Simulation summary

In$_4$BAs$_3$Sb$_2$ [R3m, rhombohedral]; PET-OMat-S (machine-learned potential) (remark: without LO-TO splitting); highest Γ-point phonon frequency: 560 cm-1
CsZn4BiAs2 [No. 123], uniaxial strain ε = -2% along [001]; HISS (remark: without LO-TO splitting); highest Γ-point phonon frequency: 223 cm-1
Ag2CuSbS4 [I-42m]; DFT-r2SCAN (remark: without LO-TO splitting); highest Γ-point phonon frequency: 327 cm-1
Hf$_4$ZnN$_2$S [P$\bar{6}$m2, hexagonal]; DFT-PBEsol (remark: without LO-TO splitting); highest Γ-point phonon frequency: 542 cm-1
Ag$_2$PbBr$_4$ [C2/m, monoclinic], (010) in-plane biaxial strain of +1.5%; DFT-PBEsol (remark: without LO-TO splitting); highest Γ-point phonon frequency: 162 cm-1
SrIrRhB$_2$ [I$\bar{4}$m2, tetragonal]; DFT-r2SCAN (remark: without LO-TO splitting); highest Γ-point phonon frequency: 563 cm-1
ZnGaAlS$_2$O$_2$ [C2, monoclinic]; DFT-HSE06 (remark: without LO-TO splitting); highest Γ-point phonon frequency: 709 cm-1
CdZn3S3Te [P3m1], +1.5% uniaxial strain along [1-100], other dimensions held; PET-MAD-S 1.6 (machine-learned potential) (remark: without LO-TO splitting); highest Γ-point phonon frequency: 327 cm-1
Ba$_2$GeS$_4$ [Ama2, orthorhombic]; DFT-r2SCAN (remark: without LO-TO splitting); highest Γ-point phonon frequency: 385 cm-1
B$_2$NP [P$\bar{4}$m2, tetragonal], at p = 4 GPa; DFT-r2SCAN (remark: without LO-TO splitting); highest Γ-point phonon frequency: 935 cm-1
MoPt$_2$Cu [Pmmm, orthorhombic]; DFT-PBEsol (remark: without LO-TO splitting); highest Γ-point phonon frequency: 223 cm-1
CuO [F-43m]; DFT-r2SCAN (remark: without LO-TO splitting); highest Γ-point phonon frequency: 319 cm-1 [observed: CuO (monoclinic (tenorite), C2/c): highest zone-centre phonon = 625 cm⁻¹ (powder, 300 K, Raman spectroscopy)]